Simulation summary

Within Hartree-Fock, Al2Si2SO5 (space group Cm, No. 8) is found to have a GH of 96.68 GPa, a VRH Young's modulus of 240.9 GPa, a largest normal-mode wavenumber at the simulation cell's Brillouin-zone center of 966.3 cm⁻¹, a ΔE_mix vs. P-31m AlSiO3 and P-31m AlSiS3 of 109.4 meV atom⁻¹, a Poisson's ratio from the Hill-averaged bulk and shear moduli of 0.246 and a speed of sound (longitudinal, polycrystalline) of 9.549 km/s. A neutral vacancy on the Mg sublattice in MgLa2Zn (space group Fm-3m, No. 225) (32-atom supercell, referenced to the pure elements) was studied in r²SCAN, where its defect formation enthalpy ΔHf equals 0.49 eV. Within HSE06, Ta on the Nb site (site 1 of 2) in TiNb3Mo4 (space group Pmmm, No. 47) (substituted fraction x = 1/12) is found to have a substitution energy E_sub of -0.11 eV. Within HSEsol, Zn substituting for Ga (5-fold site) in Sr2Pd4AuGa3 (space group P-4m2) (16.7% Zn) is found to have an electronic density of states near the Fermi level (within about 0.4 eV) of 0.367 states/eV per atom. Within LDA, Hf on the Nb site in NbPd2Al3 (space group P4/mmm, No. 123) (substituted fraction x = 1/4) is found to have an electronic density of states near the Fermi level (within about 0.4 eV) of 0.381 states/eV per atom. A neutral vacancy on the S sublattice (next to 4 Ni) in Ni6AgS8 (space group R-3, No. 148) (30 atoms/cell) was studied in LDA, where its electronic density of states near the Fermi level (within about 0.4 eV) equals 0.580 states/eV per atom. A neutral Ga-on-In antisite (site 3 of 3) in In5Ga3As8 (space group P3m1) (32-atom cell, from the pure elements) was studied in SevenNet-l3i5+D3(BJ) (machine-learned potential), where its defect formation enthalpy ΔHf equals -0.20 eV. ZrNiSi (space group P4/nmm, No. 129) was studied in PET-OMat-S (machine-learned potential), where its cell volume per atom equals 15.3 Å3/atom. Within r²SCAN, nickel monoboride (NiB) (space group Pnma, No. 62) is found to have a ΔEf of -0.24 eV/atom. As measured, NiB (Cmcm) has a formation enthalpy of -0.2384 eV/atom (quoted from thermochemical reference data). Within HSE06, the (110) facet of Nb5Cu (space group P4/mmm, No. 123) (film thickness 9.3 Å) is found to have a calculated E_gap of 0.00 eV. Within HSE06, Pd4Ni5 (space group I4/mmm, No. 139) is found to have a cell volume per atom of 13.3 Å3/atom. Within HSE06, the (110) facet of MnFe2PdNi2 (space group P4mm, No. 99) (film thickness 7.4 Å) is found to have an electronic density of states near the Fermi level (within about 0.2 eV) of 0.256 states/eV per atom, a spin polarization near the Fermi level of -14.32 % and a largest on-site spin moment of 4.372 μ_B. The (100) facet of LuBiO3 (space group Pnma, No. 62) (film thickness 12.2 Å) was studied in HSE06, where its calculated Eg (direct) equals 3.471 eV. The (001) facet of vanadium(III) oxyfluoride (VOF) (space group Pnma, No. 62) (film thickness 10.3 Å) was studied in PBEsol, where its net magnetization equals 0.67 μB per atom. A neutral vacancy on the O sublattice (next to 1 Bi and 1 Sc) in ScBiO3 (space group P-1, No. 2) (30-atom supercell, referenced to the pure elements) was studied in HSE06 (remark: doubtful: it includes the strain energy of another functional's geometry), where its defect formation enthalpy ΔHf equals 3.42 eV. Within PBEsol, the (100) facet of MgAl2GeO6 (space group C2/c, No. 15) (film thickness 7.9 Å) is found to have a VBM depth below vacuum of 7.35 eV.